Calculated properties

crystal  symmetry  system  theory  remark  atomic volume [Å³/atom]  experiment
titanium iron tin carbide (Ti₂Fe₄SnC)  P4/mmm, no. 123  at 5 GPa  LDA  -  10.9  -
MgInAlO4  R3m  +1.6% biaxial strain in the (0001) plane  MACE-MPA-0 (machine-learned potential)  -  11.8  -
WSSe  Cm, no. 8  -1.5% uniaxial strain along [010]  PBE+D3(BJ)  -  18.5  -
platinum tin silicide (Pt₂SnSi)  Pmn2₁, no. 31  -  PBEsol  -  17.0  -
Ta₂Ti₂CN  Pm, no. 6  -  MACE-MPA-0 (machine-learned potential)  -  13.2  -
MoSTe  R3m, no. 160  +1% uniaxial strain along [1-100]  rVV10  -  22.1  -
tantalum niobium selenide (TaNbSe₅)  Cm, no. 8  -  PBE  -  31.9  -
NaLaHfZrO6  F-43m  -  PBE  -  14.0  -
scandium gallium nitride (ScGa₃N₄)  Pm-3m, no. 221  +0.5% biaxial strain in the (110) plane  PBEsol  -  10.1  -
PtCu₂ intermetallic  Fm-3m, no. 225  -  r²SCAN  -  15.7  -
In₂Al₄N₃Sb₃  P3m1, no. 156  -  r2SCAN+rVV10  -  18.6  -
AlB3Sb4  P-6m2  -  MACE-MPA-0+D3(BJ) (machine-learned potential)  doubtful: it relaxed to a cell whose proportions differ from the given one's by over 8%  20.9  -
tetragonal lead titanate  P4mm, no. 99  +2.4% uniaxial strain along [110]  LDA  -  12.0  unstrained PbTiO3 (P4mm): volume = 12.67 Å³/atom (158 K, diffraction)
Al2PAs  P-4m2  -  PBE  -  22.2  -
Al₂NP  R-3m, no. 166  -  MACE-MPA-0 (machine-learned potential)  -  11.8  -
1T-TiSSe  -  -  rVV10  -  21.1  -